Computed values

Formula	Symmetry	Functional	Calculated energy band gap [eV]	measured
AlSbTe	Ima2	r2SCANh	2.08	-
Ti2VIr	Fm-3m, #225	DFT (PBE)	0.00	-
Ba4HfTi3O12	R3m, #160	r2SCANh	3.49	-
B1 ZnS	-	HSE06 hybrid DFT	0.73	ZnS (zincblende, F-43m): band gap = 3.85 eV (19 K, measured value quoted from literature)
YbIrH7	P-4	r2SCAN+D4	0.18	-
RbKF4	P4/nbm	PBE0	5.19	-
α-LiAlO2	-	PBE0	9.23	-
LiMnNiGe	F-43m, #216	DFT (PBE)	0.00	-
CsTlF4	I4/mcm, #140	r2SCAN meta-GGA	2.94	-
ScZr3Ni12	P-6m2	r2SCAN meta-GGA	0.00	-
Fe5Co3	Cmmm	r2SCAN meta-GGA	0.00	-
Ti2Cd4O	P-3m1, #164	HSE06 hybrid DFT	0.00	-
HgMnTeO6	P312, #149	r2SCAN+U	1.83	-
CsCuZrSe3	Cmcm, #63	HSE06 hybrid DFT	1.08	-
Ca2Ge	Pnma, #62	HSE06 hybrid DFT	0.75	-
Na2CuTe2	I4/mmm	HSE06 hybrid DFT	0.70	-
chalcopyrite-type LiPN2	-	r2SCAN meta-GGA	4.34	-
SrCu2O3	Cmmm, #65	r2SCAN meta-GGA	1.10	-
KPt2InS6	C2/m, #12	HSE06 hybrid DFT	2.66	-
BiAu3Se3	R3c	HSE06 hybrid DFT	1.05	-
vacancy-ordered double perovskite Rb2SnBr6	-	HSE06 hybrid DFT	2.18	-
BiSbTe3	R3m	HSE06 hybrid DFT	0.69	-
Zn5Te4S	R3m	HSE06 hybrid DFT	1.46	-
Cs2CuAuH6	I4/mmm	r2SCAN meta-GGA	2.20	-